DFT results

Compound & Space group & System & Theory & Remark & Result & measured \\
\hline
FeIrPdGa & F4̄3m & - & HSE12s & - & average volume per atom 14.0 A^3/atom & - \\
C₁₀H₈ClN₃ & P1̄ & - & r2SCAN+D3(BJ) & - & E_f -0.07 eV per atom & - \\
Nb₃TeI₇ & P3m1 & +1.6% uniaxial deformation along [112̄0] & r2SCAN+D3(BJ) & doubtful & directional harmonic mean hole mass ⟨1/m_h*⟩⁻¹ 2.050 m_0 & - \\
HfCo₂Al & P4/mmm & - & MACE-MPA-0 (machine-learned potential) & - & min. optical phonon freq. at Γ (imag. as negative) 91.84 cm^-1 & - \\
ordered Na₀.₅Li₀.₅BC & P6̄m2 & +2% uniaxial deformation along [0001] & r²SCAN & - & lattice parameter a 2.774 Å; c 31.21 Å; ρ 2.413 g/cm^3; average nearest-neighbor distance 1.909 Å; smallest first-neighbour distance of lithium 2.394 Å; longest Li–X distance (X = first-shell neighbor) 2.401 Å & - \\
ordered In₀.₂₅Ga₀.₇₅P₀.₅Sb₀.₅ & Cmm2 & - & r²SCAN & - & longest Sb–X distance (X = first-shell neighbor) 2.738 Å & - \\
In3Al2P2N2As & Pm & +1% uniaxial strain along [001] & r²SCAN & - & average volume per atom 19.6 A^3/atom & - \\
La₆In₂C & Fm3̄m & under an applied pressure of 6 GPa & optPBE-vdW & - & density of states within about 0.2 eV of the Fermi energy 0.958 states/eV per atom & - \\
Zr₄TaN₄ & I4/m & biaxially strained by +3% in the (001) plane & LAK & - & density of states within about 0.2 eV of the Fermi energy 0.325 states/eV per atom & - \\
alpha-cristobalite SiO₂ & - & - & CHGNet 0.3.0 (machine-learned potential) & - & average volume per atom 15.5 A^3/atom & volume = 14.27 Å³/atom (296 K, diffraction) \\
ordered NaAl₀.₅Ga₀.₅Te₂ & Pc & - & PET-OMat-S (machine-learned potential) & - & arithmetic mean of the Voigt and Reuss shear moduli 7.27 GPa; Hill Young's modulus E_H 19.59 GPa; VRH Poisson's ratio 0.347; longitudinal sound speed in the polycrystalline material 2.834 km s⁻¹; shear sound speed (polycrystalline) 1.373 km s⁻¹; θ_D from the mean sound velocity 140.2 K & - \\
ordered Ba₀.₅Sr₀.₅ZrO₃ & R3m & - & SevenNet-0 (machine-learned potential) & - & average volume per atom 15.2 A^3/atom & - \\
BaSrIn2Al2Te8 & P422 & - & r²SCAN & - & C33 59.05 GPa; C44 12.33 GPa; VRH Poisson's ratio 0.256; longitudinal sound speed in the polycrystalline material 2.894 km s⁻¹; shear sound speed (polycrystalline) 1.657 km s⁻¹; θ_D from the mean sound velocity 164.5 K & - \\
ordered Cs₀.₅K₀.₅InF₃ & R3 & biaxially strained by +2.4% in the (101̄0) plane & r²SCAN & doubtful & directional harmonic mean hole mass ⟨1/m_h*⟩⁻¹ 1.824 m_0 & - \\
Rb₂TiWN₄ & I4̄ & biaxially strained by +1% in the (001) plane & GGA-PBEsol & - & average volume per atom 18.5 A^3/atom & - \\
CsCoBr₃ & P6₃/mmc & - & MACE-MPA-0 (machine-learned potential) & - & arithmetic mean of the Voigt and Reuss shear moduli 5.44 GPa; Hill Young's modulus E_H 13.99 GPa; C11 18.86 GPa; C12 6.03 GPa; C13 4.57 GPa; C33 31.91 GPa & - \\
Ti₂BAs & Cmcm & - & GGA-PBEsol & - & B_0 134 GPa & - \\
SnW₂O₈ & P3̄m1 & - & HSE06+D3 & - & calculated E_g^dir 5.824 eV; directional harmonic mean hole mass ⟨1/m_h*⟩⁻¹ 2.550 m_0 & - \\
WSi & P2₁3 & - & GGA-PBEsol & - & VRH Poisson's ratio 0.271; longitudinal sound speed in the polycrystalline material 5.915 km s⁻¹; shear sound speed (polycrystalline) 3.313 km s⁻¹; θ_D from the mean sound velocity 452.8 K & - \\
Nb5Au & C2/m & - & r²SCAN & - & calculated band gap 0.00 eV & - \\
Li4IrAuIn2 & P-6m2 & on the lattice of Mg4IrAuIn2 & r2SCAN+SOC & doubtful & density of states within about 0.2 eV of the Fermi energy 0.471 states/eV per atom & - \\
Tl₂BiO₅ & C2/c & - & MACE-MPA-0 (machine-learned potential) & - & average volume per atom 15.7 A^3/atom & - \\
ScTiCu₄ & P4/mmm & - & SOGGA & - & density of states within about 0.2 eV of the Fermi energy 0.442 states/eV per atom; spin polarization near the Fermi level 13.80 %; maximum atom-resolved spin moment 0.222 μB & - \\
Au₄MnSe₄ & I4̄2m & - & HSE06 & - & calculated band gap 0.00 eV & - \\